First-principles data

- HfTlAlBi2 (space group P-4m2, no. 115): GGA-PBEsol average volume per atom 31 Å3/atom
- HfSi (space group Cmmm): r2SCAN meta-GGA D_calc 9.817 g/cm^3, average nearest-neighbour interatomic distance 2.702 Å, lattice parameter along the a axis 3.867 Å, b lattice parameter 4.788 Å, cell length c 3.774 Å, mean distance between the hafnium site and the 12 closest atoms 2.943 Å; vs observed: HfSi (FeB type, Pnma): density 10.27 g/cm³
- wurtzite ZnO (space group P63mc): PW91 relative total energy (P42/mnm phase taken as zero) -24.01 meV/atom
- Ba3Os2MnO9 (space group P3m1, no. 156): r2SCAN meta-GGA maximum local spin moment 4.430 μ_B
- Cd2CaN2 (space group I4/mmm, no. 139): MACE-MPA-0 (machine-learned potential) second-order elastic constant C44 1.70 GPa
- Zn2HgSeTe2 (space group I-4m2, no. 119): Stillinger-Weber (force field) second-order elastic constant C44 27.55 GPa, ν_VRH 0.336, isotropic aggregate VP 3.565 km/s, vt (polycrystal) 1.772 km/s, ΘD (elastic) 194.9 K
- V3Nb2C5 (space group I4/mmm, no. 139): GGA-PBE electronic DOS in a window of about ±0.2 eV centered on the Fermi energy 0.546 states/eV per atom
- ferroelectric orthorhombic HfO2: GGA-PBE average volume per atom 11 Å3/atom; vs observed: HfO2 (P21/c): volume 11.53 Å³/atom (diffraction)
- YScGaN3 (space group P3m1, no. 156), -1% equibiaxial strain in (0001): GLLB-SC computed Eg (direct) 3.229 eV
- RbFeSn3O8 (space group Cm, no. 8): r2SCAN meta-GGA maximum local spin moment 4.140 μ_B
- GeSiO4 (space group Cmmm), +1.6% biaxial strain in the (001) plane, other dimensions held: rigid-ion Morse (force field) (remark: without LO-TO splitting) highest Γ-point phonon frequency 964 1/cm
- cubic VC, -2% equibiaxial strain in (001): GFN1-xTB (tight binding) lowest zone-center optical phonon frequency (negative if imaginary) 385.9 1/cm
- NbN (space group I4_1md, no. 109): GGA-PBEsol second-order elastic constant C33 654.8 GPa, second-order elastic constant C44 227.8 GPa, ν_VRH 0.204, isotropic aggregate VP 8.982 km/s, vt (polycrystal) 5.477 km/s, ΘD (elastic) 818.5 K; vs observed: NbN (hexagonal epsilon-NbN, P63/mmc): Poisson's ratio 0.272 (ceramic, 300 K, ultrasonic interferometry), longitudinal speed of sound 8.77 km/s (ceramic, 300 K, ultrasonic interferometry), transverse speed of sound 4.91 km/s (ceramic, 300 K, ultrasonic interferometry), Debye temperature 738 K (ceramic, 300 K, from elastic constants, ultrasonic interferometry)
- PbSiGe2 (space group R3m, no. 160): GGA-PBEsol (remark: doubtful: it includes the strain energy of another functional's geometry) formation enthalpy 0.2 eV/atom
- YSc2InN4 (space group I-4m2), +1% biaxial strain in the (001) plane: GGA-PBE (remark: without LO-TO splitting) highest Γ-point phonon frequency 507 1/cm
- α-WO3 (space group P4/nmm, no. 129), +1.5% biaxial (001) strain at constant perpendicular cell length: PET-OMat-S (machine-learned potential) (remark: doubtful: the result may have an error that comes from the set-up or the analysis) lowest zone-center optical phonon frequency (negative if imaginary) -133.0 1/cm
- CaScMn2O6 (space group Pmn2_1, no. 31): PBE+U magnetic moment per atom 0.7 μB/atom
- Y2Ni3PCl (space group R3m, no. 160), +2% uniaxial strain parallel to [0001]: GGA-PBE electronic DOS in a window of about ±0.2 eV centered on the Fermi energy 0.503 states/eV per atom, ΔE vs. the undeformed cell 0.587 meV/atom, longitudinal stress in uniaxial tension (+) or compression (−) 0.653 GPa
- Be4TeO7 (space group F-43m): PET-OMAD-S (machine-learned potential) average volume per atom 9 Å3/atom; vs observed: volume 9.06 Å³/atom (diffraction)
- MnHgS2 (space group P3m1, no. 156), in the unit cell of CdHgS2: DFT-LDA magnetic moment per atom 1.2 μB/atom
- hexagonal Gd2O3 (space group P-3m1, no. 164), +2.4% [0001] uniaxial strain, lateral dimensions fixed: GGA-PBE magnetic moment per atom 2.8 μB/atom
- ZrWS2Se2 (space group Pm, no. 6): PBE+D3(BJ) D_calc 6.660 g/cm^3, average nearest-neighbour interatomic distance 2.514 Å, lattice parameter along the a axis 5.858 Å, b lattice parameter 3.389 Å, cell length c 12.49 Å, cell angle beta (conventional cell) 90.01 deg
- MgGeN2 (space group R3m), -0.75% biaxial strain in the (0001) plane: GGA-PBEsol lowest zone-center optical phonon frequency (negative if imaginary) 147.4 1/cm
- Hf3Si3N8 (space group Imm2), on the lattice of Ge3Si3N8: GGA-PBE computed bandgap energy 0.9 eV